Calculated properties

1. Ga<sub>5</sub>InSe<sub>6</sub> (Cm, no. 8): r2SCAN+D3(BJ) lattice constant a 6.582 Å, lattice constant b 11.40 Å, lattice constant c 8.385 Å, density 5.125 g/cm³, mean distance to the nearest neighbour 2.462 Å, β of the conventional cell 105.1 °
2. ReWTe<sub>4</sub> (P-6m2, no. 187), at 4 gigapascals: LDA density of states within about 0.2 eV of the Fermi level 0.579 states/eV per atom
3. ordered Mo<sub>0.5</sub>W<sub>0.5</sub>Te<sub>2</sub>, 2D sheet: PBEsol mean distance to the nearest neighbour 2.702 Å, height between the outermost atoms 3.613 Å, lattice constant a 3.486 Å, lattice constant b 6.039 Å, mean distance from the Mo site to its 6 nearest neighbours 2.702 Å
4. K2PtC2 (P-3m1): PET-OMat-S (machine-learned potential) lowest optical phonon at the zone centre (negative if imaginary) 46.46 cm⁻¹
5. barium oxide (BaO) (Pbcm, no. 57), in the PbO lattice: rev-vdW-DF2 highest zone-centre vibration of the computed cell 385.7 cm⁻¹
6. WTiO<sub>5</sub> (Amm2, no. 38), (001)-plane biaxial strain: +3.6%: PBE calculated band gap 0.00 eV
7. orthorhombic lanthanum gallate (Pnma, no. 62): PBEsol volume 11.8 Å³ per atom [experiment: volume 11.74 Å³/atom (diffraction)]
8. Al<sub>3</sub>P<sub>2</sub>As (Imm2, no. 44): PET-OMat-S (machine-learned potential) shear modulus (Hill average) 44.03 GPa, Young's modulus (Hill average) 111.0 GPa
9. LuY<sub>2</sub>LaO<sub>6</sub> (P3m1, no. 156): HSEsol calculated band gap 5.44 eV
10. tin selenide (SnSe), 2D sheet, biaxially strained in plane by +0.75%: PBE energy relative to the unstrained cell 0.569 meV/atom, mean in-plane stress, positive in tension 0.353 N/m
11. copper (Cu) (Fm-3m, no. 225): AM05 volume 11.3 Å³ per atom [experiment: volume 11.50 Å³/atom (diffraction)]
12. PdTaNbSe6, sheet, on the lattice of PdTaNbS6: LDA (remark: doubtful) density of states within about 0.2 eV of the Fermi level 0.186 states/eV per atom